Computed values

PET-OMat-S (machine-learned potential) gives Mg3Y2Mn in P4/mmm, tetragonal (remark: doubtful: it relaxed to a cell whose proportions differ from the given one's by over 8%) a volume of 24 Å³/atom.

PBEsol predicts that Ni6BSn2 in Fm-3m has a volume of 12 Å³/atom.

SCAN+rVV10 gives ZnSnTeO6 in P312, trigonal a volume of 12 Å³/atom.

r²SCAN+rVV10 predicts that Hf3Au in Pm-3n has a volume of 20 Å³/atom.

r²SCAN-L predicts that trichromium silicide (Cr3Si) in Fm-3m, cubic (-1.6% [001] uniaxial strain) (remark: doubtful) has a volume of 12 Å³/atom. As measured, unstrained Cr3Si (Pm-3n) has a volume of 11.81 Å³/atom (diffraction).

r²SCAN gives InGaB2N4 in Amm2, orthorhombic (+3.6% [010] uniaxial strain) a volume of 9 Å³/atom.

HSE06 predicts that RaPtBr6 in R-3m, rhombohedral has a volume of 34 Å³/atom.

PBEsol predicts that Cu3Ir4Ga2 in P-3m1, trigonal has a volume of 13 Å³/atom.